DFT results

## ceria (cerium dioxide)
BLYP results
electronic contribution to the dielectric constant: 7.97
experiment: electronic permittivity 5.31 (single crystal, transmissivity and reflectivity)

## CsCl-type thallium(I) bromide (Pm-3m)
DFT-r2SCAN results
length of lattice vector a: 3.996 Å
experiment: a = 3.984 Å

## selenium(IV) oxide (P4_2/mbc), geometry: r2SCAN-rVV10
RPA results
binding energy per atom relative to free atoms: 3.18 eV per atom

## K2EuSiSe5 (P2_1/c)
PBE+D3 results
length of lattice vector a: 11.587 Å
unit-cell parameter b: 9.733 Å
c-axis lattice parameter: 8.763 Å
beta: 90.92 °

## cementite (iron carbide) (Pnma)
PBE+D3 results
length of lattice vector a: 4.977 Å
unit-cell parameter b: 6.684 Å
c-axis lattice parameter: 4.421 Å
experiment: a = 5.084, b = 6.748, c = 4.515 Å (200 K, diffraction, on the paper's own axes)

## rock-salt chromium mononitride
vdW-DF2 results
remark: without LO-TO splitting
ω_max(Γ): 495 cm⁻¹
experiment: CrN (Fm-3m): highest zone-centre phonon 403 cm⁻¹ (film, 300 K, far-infrared ellipsometry)

## delafossite LaCuO2
r²SCAN+D3 results
remark: the highest of several in any direction
νLO(Γ): 708 cm⁻¹

## Ta4AlC3 (tantalum aluminum carbide) (P6_3/mmc)
RPBE results
K0: 227 GPa
experiment: bulk modulus 261 GPa (high-pressure X-ray diffraction)

## tetraiodosilane (Pa-3)
B3LYP results
remark: it relaxed far from the starting structure
calculated bandgap: 4.37 eV

## CdCl2-type cobalt(II) chloride (R-3m)
r²SCAN+U+rVV10 results
ΔEf: -1.06 eV per atom
experiment: formation enthalpy -313 kJ/mol (CdCl2 type)

## manganese metasilicate clinopyroxene
B3LYP results
isotropic shear modulus: 41.9 GPa
isotropic Young's modulus: 106 GPa
Poisson coefficient ν in the isotropic approximation: 0.265
elastic modulus C11: 93.5 GPa
elastic modulus C12: 42.1 GPa
elastic modulus C13: 57.3 GPa

## CsCl-type cesium bromide
DFT-r2SCAN results
calculated bandgap: 5.19 eV
experiment: band gap 7.3 eV

## Li2SO4·H2O (P2_1)
DFT-PBE results
c-axis lattice parameter: 8.288 Å
beta: 107.18 °
experiment: a = 5.448, b = 4.834, c = 8.141 Å (single crystal, 90 K, single-crystal X-ray diffraction, on the paper's own axes)

## rock-salt lanthanum monosulfide (Fm-3m)
r²SCAN+rVV10 results
isotropic shear modulus: 42.3 GPa
isotropic Young's modulus: 109 GPa
Poisson coefficient ν in the isotropic approximation: 0.292
elastic modulus C11: 212 GPa
elastic modulus C12: 25.9 GPa
elastic modulus C13: 25.9 GPa

## beryl (Be3Al2Si6O18)
BEEF-vdW results
length of lattice vector a: 9.315 Å
c-axis lattice parameter: 9.255 Å
experiment: a = 9.206, c = 9.205 Å (beryl, X-ray diffraction)

## scheelite yttrium lithium fluoride, single point on the r2SCAN geometry
G₀W₀@r²SCAN results
calculated bandgap: 12.51 eV
experiment: optical gap 10.7 eV (single crystal, reflection spectra)

## Ag2Nb(S2)(P2S6) (Pnma)
MS2 results
cell volume per atom: 21.6 Å³/atom
experiment: volume 20.92 Å³/atom (diffraction)

## perovskite gadolinium scandate
RPBE results
length of lattice vector a: 5.815 Å
unit-cell parameter b: 8.111 Å
c-axis lattice parameter: 5.556 Å
experiment: a = 5.745, b = 7.931, c = 5.481 Å (orthorhombic perovskite, Pnma setting, powder X-ray diffraction, on the paper's own axes)

## perovskite holmium cobaltite
optB88-vdW results
remark: 4f levels left out
calculated min. direct gap: 0.47 eV

## pyrite-type rhodium diselenide
DFT-r2SCAN results
magnetic moment per atom: 0.00 μB per atom

## La2O2(SO4) (C2/c)
vdW-DF-cx results
length of lattice vector a: 14.322 Å
unit-cell parameter b: 4.266 Å
c-axis lattice parameter: 8.342 Å
beta: 107.05 °
experiment: a = 14.349, b = 4.285, c = 8.386 Å (powder, neutron and X-ray diffraction, on the paper's own axes)

## monoclinic TlGaSe2 (C2/c), on the r2SCAN+rVV10 structure
HLE17 results
calculated bandgap: 1.84 eV
experiment: band gap 1.95 eV (monoclinic, indirect)

## diaspore (AlO(OH)) (Pnma)
DFT-r2SCAN results
length of lattice vector a: 9.417 Å
unit-cell parameter b: 2.843 Å
c-axis lattice parameter: 4.398 Å
experiment: a = 9.421, b = 2.845, c = 4.401 Å (diffraction, on the paper's own axes)

## CsLaP4O12 (P2_1)
DFT-r2SCAN results
binding energy per atom relative to free atoms: 5.55 eV per atom